First-principles data

Formula; Symmetry; Case; Functional; Remark; Result; measured
wolframite-type NiMoO4; P2/c; spins parallel; PBEsol+SOC; -; "maximum local spin moment 1.453 Bohr magnetons; maximum magnitude of the site-projected orbital moment 0.136 Bohr magnetons"; NiMoO4 (C2/m): ordered moment = 1.62 μB (for Ni, 1.5 K, neutron powder diffraction)
FeIn4; Im-3m, #229; -; PBEsol+SOC; -; "maximum local spin moment 1.872 Bohr magnetons; maximum magnitude of the site-projected orbital moment 0.061 Bohr magnetons"; -
Na4Cr2O5; Fddd, #70; -; r2SCAN; -; maximum local spin moment 2.790 Bohr magnetons; -
KV2S2O; P4/mmm, #123; (001) in-plane biaxial strain of +1.6%; HSE03; -; maximum local spin moment 1.795 Bohr magnetons; -
TiZrV2Se8; P2/m, #10; at 1 GPa; HSE06+D3(BJ); -; maximum local spin moment 1.554 Bohr magnetons; -
Ag2CoSiTe4; I-4, #82; -; r2SCAN; not the ground state; maximum local spin moment 2.282 Bohr magnetons; -
K2Cr2B2O7; P1; -; PBE+U; -; maximum local spin moment 3.000 Bohr magnetons; -
HgMnCl6; C2/m, #12; -; rev-vdW-DF2; -; maximum local spin moment 2.807 Bohr magnetons; -